Simulation summary

Task: estimate the GGA-PBEsol result for NbRhAl2 (space group P4/mmm).
Answer: compression modulus 177 GPa

Q: What does r²SCAN give for CoAl2 (space group I4/mmm) (with the lattice vectors of RuAl2)?
A: The mean nearest-neighbor separation is 2.559 Å and the average nearest-neighbor distance at the 14-coordinate Co site is 2.772 Å.

Task: estimate the GGA-PBEsol result for K5NCl2 (space group R-3m) (remark: without LO-TO splitting).
Answer: highest phonon wavenumber at q = 0 (without LO–TO splitting) 289 1/cm

Task: estimate the LAK result for Mn2GeSiAs4 (space group I-4) (remark: not the ground state).
Answer: density of states within about 0.4 eV of the Fermi energy 0.068 states/eV per atom, spin polarization near the Fermi level 4.21 % and largest local magnetic moment (spin contribution) 4.362 Bohr magnetons

Task: estimate the vdW-DF-C09 result for BaMn2Sb2 (space group I4/mmm) (+3% axial strain in the [100] direction) (remark: not the ground state).
Answer: calculated E_g 0.00 eV
When unstrained BaMn2Sb2 (tetragonal ThCr2Si2-type, I4/mmm) is measured, the band gap is 0.41 eV (four-probe electrical resistivity).

Task: estimate the GGA-PBEsol result for Ca2Al3Ge (space group P-6m2) (remark: without LO-TO splitting).
Answer: highest phonon wavenumber at q = 0 (without LO–TO splitting) 407 1/cm

Q: What does r²SCAN give for zircon-type LuPO4 (-3% axial strain in the [001] direction)?
A: The strain energy E_s is 11.53 meV atom⁻¹ and the uniaxial stress (tension positive) is -11.00 GPa.

Q: What does DFT-LDA give for B19 VPt (-1.6% axial strain in the [010] direction)?
A: The density of states within about 0.2 eV of the Fermi energy is 0.978 states/eV per atom and the mean Fermi velocity ⟨v_F⟩ is 3.198 10⁵ m/s.

Q: What does HSE give for Pt3Sn4 (space group C2/m)?
A: The E_form is -0.58 eV/atom.

Q: What does r²SCAN give for W3Mo6MnCr2 (space group Imm2)?
A: The volume is 14.6 Å^3/atom.

Task: estimate the GGA-PBEsol result for Mg2CdZn3Te6 (space group P3m1).
Answer: elastic tensor component C13 27.23 GPa, elastic tensor component C33 81.44 GPa, elastic tensor component C44 12.18 GPa, Poisson's ratio from the Hill-averaged bulk and shear moduli 0.335, aggregate compressional wave velocity V_P 3.547 km s⁻¹ and polycrystalline transverse sound velocity 1.767 km s⁻¹

Q: What does GGA-PBEsol give for In3Zn2Sn (space group P4/mmm) (remark: without LO-TO splitting)?
A: The highest phonon wavenumber at q = 0 (without LO–TO splitting) is 123 1/cm.

Q: What does MS1 give for InAl4P3As2 (space group I-4m2)?
A: The calculated minimum direct band gap is 1.651 eV.

Q: What does PBEsol0 give for CsTaO3 (space group Pm-3m)?
A: The calculated minimum direct band gap is 3.695 eV.

Q: What does MACE-MPA-0 (machine-learned potential) give for K2TiRuO6 (space group Amm2)?
A: The volume is 15.3 Å^3/atom.

Q: What does r²SCAN give for TaTiN (space group P4/nmm)?
A: The E_form is -0.90 eV/atom.